TiSiC$_{2}$ (No. 160), uniaxial [0001] strain of -2%; GGA-PBE; lowest optical phonon at the zone centre (negative if imaginary) 173.4 cm⁻¹
Pt$_{6}$Mo$_{2}$W (No. 12), uniaxial [001] strain of -1.6%; GGA-PBEsol; density of states within about 0.2 eV of the Fermi level 0.549 states/eV per atom; energy relative to the unstrained cell 6.236 meV/atom; uniaxial stress, positive in tension -8.256 GPa
Ru$_{4}$NbTaTi$_{2}$ (No. 123); GGA-PBEsol; formation energy -0.50 eV per atom
Al4N3F3 (C2), -1% biaxial strain in the (001) plane; GGA-PBEsol; hole mass (harmonic mean over directions) 1.851 m_e
AlInAsSb (No. 160); SevenNet-l3i5 (machine-learned potential); volume 29.6 Å³ per atom
NbW$_{3}$Se$_{2}$Te$_{6}$ (No. 6); optB88-vdW; volume 26.5 Å³ per atom
ReNbS$_{3}$Te (No. 156); PBE+D3(BJ); volume 18.7 Å³ per atom
Ni$_{2}$Co$_{3}$Si$_{10}$ (No. 12); MACE-MPA-0 (machine-learned potential); shear modulus (Hill average) 67.93 GPa; Young's modulus (Hill average) 182.2 GPa
ordered Ga$_{0.5}$Al$_{1.5}$O$_{3}$ (No. 146); HSE06@PBE; calculated smallest direct gap 7.025 eV [measured: Ga0.5Al1.5O3 (alloy, R-3c): band gap 7.88 eV (film, XPS energy-loss onset)]
TiZrCa$_{2}$O$_{6}$ (No. 99); HSE; calculated band gap 3.80 eV
ZrHfBr$_{4}$Cl$_{4}$ (No. 3), uniaxial [100] strain of +3%; HSE06@PBE; calculated band gap 4.33 eV
fluorite-type CuAl$_{2}$, biaxially strained by -2% in the (001) plane; PET-OMAD-S (machine-learned potential); energy relative to the unstrained cell 6.743 meV/atom; mean in-plane stress, positive in tension -3.459 GPa
Si4Ge2CSn (P3m1), P3m1 order with 31% unlike pairs; GGA-PBEsol; volume 19.7 Å³ per atom
CuVCl$_{2}$F (No. 10); r²SCAN (remark: not the ground state); volume 18.0 Å³ per atom
tetragonal PTO (No. 99); PET-MAD-S 1.6 (machine-learned potential); volume 13.1 Å³ per atom [measured: volume 12.67 Å³/atom (158 K, diffraction)]
TaNbO5 (C2/m); r²SCAN; calculated band gap 2.28 eV